* L12 MnNi3 (Pm-3m), (311)-oriented surface, t_film = 6.3 Å: r²SCAN magnetization M 1.53 μB per atom
* YSc3Sb4 (Cmmm): LDA density of states within about 0.4 eV of the Fermi energy 0.205 states/eV per atom
* Y4RuIr2 (R-3m), neutral Y on the Ru site (Y_Ru), simulation box of 28 atoms: r²SCAN density of states within about 0.4 eV of the Fermi energy 0.553 states/eV per atom
* ZnN6 (P1), N-site P (P_N) (site 5 of 8), site fraction 1/24: r²SCAN (remark: doubtful: the cell isn't fully relaxed) substitution energy 0.65 eV
* YScIn2N4 (C2/m), Sc-site Hf (Hf_Sc), site fraction 1/4: r2SCAN+rVV10+SOC calculated widest gap in the density of states around EF 1.393 eV, calculated E_LUMO − E_HOMO 0.000 eV
* Ir5Rh4 (I4/mmm), (001)-oriented surface, t_film = 5.7 Å: r2SCAN+SOC work function Φ 5.21 eV
* cotunnite-type CaF2: SOGGA11-X calculated widest gap in the density of states around EF 12.21 eV, calculated E_LUMO − E_HOMO 12.21 eV [experimental value: CaF2 (Fm-3m): band gap 12.0 eV]
* MgNi4P2 (P42/mnm), neutral P-on-Ni antisite, 28-atom cell, from the pure elements: MACE-MPA-0 (machine-learned potential) energy of formation 1.35 eV
* HgIn4P4S (R3m), (11-20)-oriented surface, t_film = 4.2 Å: PET-MAD-S 1.6 (machine-learned potential) E_surf 0.47 J/m^2
* InAlS3 (Cmc21), nanosheet, 3-layer slab: r2SCAN+rVV10 ionisation energy 7.13 eV
* MgIn2 (P-62m), (10-10)-oriented surface, t_film = 19.4 Å: r²SCAN density of states within about 0.2 eV of the Fermi energy 0.472 states/eV per atom
* TiFe2Al (Fm-3m), (110)-oriented surface, t_film = 4.1 Å: PBEsol (remark: doubtful) E_surf 2.52 J/m^2
* CaYAgS3 (P21/m), (100)-oriented surface, t_film = 7.3 Å: r2SCAN+SOC ionisation energy 5.07 eV
* MnGa2 (P4/mmm), Mn-site Mo (Mo_Mn), 8.33% Mo substitution: r²SCAN density of states within about 0.4 eV of the Fermi energy 0.413 states/eV per atom, spin polarization P close to the Fermi level -12.35 %, net spin magnetization integrated over the cell 23.61 μB, highest spin magnetic moment among all atomic sites 2.913 μB
* Rb2NaRhBr6, slab cut parallel to the (10-10) plane, slab thickness of about 13 Å, surface indexed in the ordered cell: HSE06 electron affinity 3.21 eV
* CuAl5 (Pmmm), (110)-oriented surface, t_film = 11.2 Å: rev-vdW-DF2 work function Φ 4.32 eV
* Ca2Ir3PtSi4 (C222), Si-site Ga (Ga_Si) (site 2 of 3), site fraction 1/12: PET-OMat-S (machine-learned potential) substitution energy 0.51 eV
* Si2C (I41/amd): r²SCAN E_form 0.17 eV atom⁻¹
* MgNiIn5 (P4/mmm), Mg-site Ag (Ag_Mg), site fraction 1/4: LDA (remark: doubtful: it includes the strain energy of another functional's geometry) substitution energy 0.63 eV
* NbIrCo4 (F-43m): MGGAC density of states within about 0.4 eV of the Fermi energy 0.913 states/eV per atom, spin polarization P close to the Fermi level -59.51 %, highest spin magnetic moment among all atomic sites 1.970 μB
* alpha-Sr2CrO4 (I4/mmm): HSE06 (remark: doubtful) calculated band gap 0.27 eV [experimental value: Sr2CrO4 (I4/mmm): band gap 0.3 eV (film, in-plane optical conductivity)]
* Cs2NaScH6 (Fm-3m), (110)-oriented surface, t_film = 6.3 Å: WC electron affinity 1.56 eV
* KNaGdTaO5 (P4/nmm): HSE06 calculated widest gap in the density of states around EF 4.847 eV, calculated E_LUMO − E_HOMO 4.847 eV, highest spin magnetic moment among all atomic sites 6.958 μB
* Si5C7 (Pmm2), neutral Si on the C site (Si_C) (site 6 of 7), 48-site supercell, μ_Si at the Si-rich limit: PBEsol energy of formation 1.54 eV
* Hf4MoPd (P4/mmm), (101) surface, 9.4 Å film: r²SCAN work function Φ 3.38 eV
* Fe4Sb4SeS3 (P1): MACE-MPA-0 (machine-learned potential) GH 80.20 GPa, Young's modulus E in the Hill approximation 196.9 GPa, max. Γ phonon freq. (computed cell) 366.1 1/cm, formation energy referenced to the P21/c phases of FeSbSe and FeSbS 8.403 meV per atom, Poisson's ratio (Voigt–Reuss–Hill average) 0.228, longitudinal wave velocity of the polycrystalline aggregate 5.611 km s⁻¹
* InCrO3 (R-3), (0001)-oriented surface, t_film = 9.4 Å: HSE06 avg. NN distance rNN 1.987 Å, slab thickness between the outermost nuclei 7.357 Å, closest atom–atom distance 1.937 Å
* ordered CsCl0.75Br0.25 (Pm-3m), Br-site S (S_Br), site fraction 1/4: PBEsol calculated widest gap in the density of states around EF 3.693 eV, calculated E_LUMO − E_HOMO 0.000 eV
* Sr3In2Sn2 (Immm), (010)-oriented surface, t_film = 9.8 Å: HSE06 calculated band gap 0.00 eV
* MAX-phase V2GaC, vanadium-site Fe (Fe_V), 25% Fe substitution: r2SCAN+rVV10 density of states within about 0.4 eV of the Fermi energy 0.484 states/eV per atom, spin polarization P close to the Fermi level -25.02 %, net spin magnetization integrated over the cell 1.833 μB, highest spin magnetic moment among all atomic sites 1.987 μB
* In6NPAs4 (C2), neutral P on the As site (P_As) (site 2 of 4), simulation box of 36 atoms: HSE06 calculated E_LUMO − E_HOMO 0.146 eV
* SrMgPdAg (R3m), Pd-site Pt (Pt_Pd), site fraction 1/8: r²SCAN a 4.614 Å, c-axis length 15.98 Å, average distance from the impurity site to the 10 nearest atoms 3.000 Å, volumetric strain based on volume per atom -0.236 %